| Formula | Symmetry | System | observed | Method | Volume [Å³ per atom] |
|---|---|---|---|---|---|
| Ca1 O2 Zn1 | Cmmm | - | - | rigid-ion Morse (force field) | 15.4 |
| CaGeO3 perovskite | Pnma | - | volume 10.32 Å³/atom (diffraction) | MACE-MPA-0 (machine-learned potential) | 10.8 |
| α-GaPO$_4$ | - | (0001) biaxial strain, ε = -2.4% | unstrained GaPO4 (P3121): volume 12.74 Å³/atom (293 K, diffraction) | SevenNet-0 (machine-learned potential) | 13.2 |
| Ge2 N4 Si1 | Cc | -3% axial strain in the [010] direction | - | PET-MAD-S 1.6+D3(BJ) (machine-learned potential) | 10.4 |